First-principles data

Fe2CoNi5 (space group Pmmm), +1.2% uniaxial strain along [001]
functional: PBEsol
V/N: 10.6 Å^3/atom

C (space group C2/m)
functional: PBEsol
V/N: 6.1 Å^3/atom
expt.: C (Fd-3m): volume 5.67 Å³/atom (diffraction)

Pb6HgSTe6 (space group R3m)
functional: PET-OMAD-S (machine-learned potential)
V/N: 31.3 Å^3/atom

CoNiCu3 (space group Imm2), at 5 GPa
functional: PBEsol
V/N: 10.7 Å^3/atom

V2SSe3 (space group Pmm2)
functional: rVV10
V/N: 20.3 Å^3/atom

copper thallium sulfide CuTlS2 (space group P-4m2)
functional: WC
V/N: 22.3 Å^3/atom
expt.: CuTlS2 (I-42d): volume 21.87 Å³/atom (diffraction)

Ag2BaGeSe3S (space group Cm), -0.75% (010) biaxial strain
functional: PET-MAD-S 1.6 (machine-learned potential)
V/N: 25.9 Å^3/atom

antiperovskite SnBa3O, +3% (001) biaxial strain
functional: PBEsol
V/N: 32.6 Å^3/atom
expt.: unstrained SnBa3O (Pm-3m): volume 32.34 Å³/atom (diffraction)

indium oxide In2O3 (space group C2/m), +3% (001) biaxial strain
functional: MACE-MPA-0 (machine-learned potential)
V/N: 13.2 Å^3/atom
expt.: unstrained In2O3 (R-3c): volume 12.61 Å³/atom (diffraction)

calcium niobium sulfide CaNb2S6 (space group C2/m), -1% strain applied along the [100] axis
functional: PBEsol
V/N: 23.6 Å^3/atom

rhenium platinum sulfide RePt3S8 (space group C2/m)
functional: r2SCAN+rVV10
V/N: 18.5 Å^3/atom

Sr-Mg-Ag-Bi compound Sr3Mg2Ag2Bi4 (space group P-3m1), +2.4% (0001) biaxial strain
functional: vdW-DF2
V/N: 35.4 Å^3/atom

CuNaKRbF6 (space group F-43m)
functional: PBEsol
V/N: 14.4 Å^3/atom

C6F15P (space group R-3)
functional: r2SCAN+D3(BJ)
V/N: 12.5 Å^3/atom
expt.: volume 12.85 Å³/atom (100 K, diffraction)

Lu-Pb compound Lu3Pb7 (space group Cmmm)
functional: PBEsol
V/N: 26.8 Å^3/atom

fluorite TiO2 (space group Fm-3m)
functional: PBEsol
V/N: 9.1 Å^3/atom
expt.: TiO2 (P42/mnm): volume 10.38 Å³/atom (diffraction)

cadmium tin telluride Cd4SnTe5 (space group R-3m)
functional: r²SCAN
V/N: 28.8 Å^3/atom

TlPtBiO6 (space group P312)
functional: PBEsol
V/N: 13.2 Å^3/atom

ZrRuCoMg (space group F-43m)
functional: HSE06
remark: doubtful: a missing or small moment may come from starting with too little spin, or none
V/N: 15.2 Å^3/atom

Sc-Au-Sn compound ScAuSn5 (space group P4/mmm)
functional: PET-OMAD-S (machine-learned potential)
V/N: 24.4 Å^3/atom

Mn6B2Si (space group Immm), -1.6% (100) biaxial strain
functional: r²SCAN
V/N: 9.2 Å^3/atom

Cd2SeTe (space group P3m1)
functional: PET-OMAD-S (machine-learned potential)
V/N: 31.1 Å^3/atom

gallium aluminum phosphide GaAl4P5 (space group I-4m2)
functional: PBEsol
V/N: 20.4 Å^3/atom

θ-Al2Cu (space group I4/mcm)
functional: EAM (force field)
V/N: 15.8 Å^3/atom
expt.: volume 14.96 Å³/atom (diffraction)